Computed values

Cr₂O₃F [#38]
functional: PBE+U
atomic volume: 10.6 Å³/atom

Sn3GeO8 [C2/m], +2% biaxial strain in the (001) plane
functional: DFT (PBEsol)
atomic volume: 11.6 Å³/atom

Pb₂MoWO₈ [#82], uniaxially strained by -3% along [110]
functional: DFT (PBE)
atomic volume: 15.6 Å³/atom

SiSn [R3m]
functional: DFT (PBEsol)
atomic volume: 26.9 Å³/atom

Sb₂Te₃ [#166]
functional: PBE+D3
atomic volume: 32.3 Å³/atom
expt.: volume = 31.24 Å³/atom (diffraction)

body-centered cubic Ta
functional: SevenNet-0 (machine-learned potential)
atomic volume: 18.3 Å³/atom
expt.: volume = 18.01 Å³/atom (diffraction)

HfZr₂TiO₈ [#121], uniaxially strained by -3% along [100]
functional: DFT (PBEsol)
atomic volume: 10.7 Å³/atom

HfNbV2O8 [P2]
functional: DFT (PBEsol)
atomic volume: 12.1 Å³/atom